DFT results

Formula & Symmetry & Case & Functional & Remark & Result & experiment \\
\hline
Bi$_2$SbS$_3$ & P$\bar{3}$m1, No. 164 & P = 2 GPa & PET-OMat-S (machine-learned potential) & - & average volume per atom 23.8 Å^3/atom & - \\
alpha-CsSnI$_3$ & - & -1% strain applied along the [001] axis & GGA-PBEsol & - & average volume per atom 46.3 Å^3/atom & unstrained CsSnI3 (Pnma): volume = 43.59 Å³/atom (300 K, diffraction) \\
B2 NiAl & - & - & PET-OMAD-S (machine-learned potential) & - & Debye temperature derived from elastic moduli 467.8 K & - \\
sodium lutetium zirconium oxide NaLuZr$_2$O$_6$ & Fm$\bar{3}$m, No. 225 & at the lattice parameters of NaLaZr$_2$O$_6$ & GGA-PBE & - & average distance from each atom to its closest neighbor 2.243 angstrom; avg. NN distance at the Lu site (12 neighbors) 2.929 angstrom & - \\
PtCu2Al & R-3m & - & PW91 & - & theoretical energy gap 0.00 eV & - \\
GeSi$_9$ & I$\bar{4}$m2, No. 119 & -1.6% strain applied along the [100] axis & SevenNet-l3i5 (machine-learned potential) & - & strain energy per atom 2.079 meV per atom; uniaxial stress (tension positive) -1.997 GPa & - \\
Na$_3$SbTe$_4$ & Pm$\bar{3}$m, No. 221 & - & revPBE & doubtful & density of states within about 0.2 eV of the Fermi energy 0.795 states/eV per atom & - \\
GaAl$_2$AsSb$_2$ & Imm2, No. 44 & P = 3 GPa & GGA-PBEsol & - & lattice parameter along the a axis 4.179 angstrom; lattice parameter b 12.52 angstrom; c lattice constant 5.892 angstrom; crystal density 4.762 g/cm3; average distance from each atom to its closest neighbor 2.493 angstrom; shortest Sb–neighbor distance in the first coordination shell 2.602 angstrom & - \\
CuAu-ordered InGaSb$_2$ & - & +2.4% strain applied along the [100] axis & GGA-PBEsol & without LO-TO splitting & highest optical phonon frequency at Γ 200 cm⁻¹ & - \\
iron manganese oxide FeMn$_3$O$_7$ & R$\bar{3}$, No. 148 & - & PBE+U & - & lattice parameter along the a axis 7.783 angstrom; c lattice constant 14.65 angstrom & - \\
barium magnesium cadmium oxide BaMgCd$_2$O$_4$ & P4/mmm, No. 123 & - & GGA-PBE & - & theoretical energy gap 0.00 eV & - \\
Ga$_3$BAs$_4$ & P$\bar{4}$3m, No. 215 & - & GGA-PBE & - & hole effective mass (harmonic mean over directions) 0.109 m_e & - \\
CsLaBi & I4/mmm & - & MACE-MPA-0 (machine-learned potential) & - & Voigt–Reuss–Hill shear modulus 9.92 GPa; isotropic Young's modulus in the Voigt–Reuss–Hill (VRH) scheme 25.04 GPa; single-crystal elastic constant C11 31.74 GPa; single-crystal elastic constant C12 12.33 GPa; single-crystal elastic constant C13 9.82 GPa; single-crystal elastic constant C33 30.83 GPa & - \\
InGa$_3$TeSe$_3$ & P3m1, No. 156 & -2.4% (0001) biaxial strain, out-of-plane dimension fixed & PET-OMAD-S+D3(BJ) (machine-learned potential) & - & strain energy per atom 10.21 meV per atom; average of the two in-plane principal stresses (tension taken as positive) -2.853 GPa & - \\
tungsten oxide WO$_3$ & P4/nmm, No. 129 & +2.25% strain along [001], no Poisson relaxation & PW91 & - & lowest Γ-point phonon frequency excluding acoustic modes (imaginary reported as negative) -131.2 cm⁻¹ & - \\
zinc-blende GaN & F-43m & - & GGA-PBEsol & - & m$_e$* 0.16 m_e & electron mass = 0.15 m_e (zincblende, band edge) \\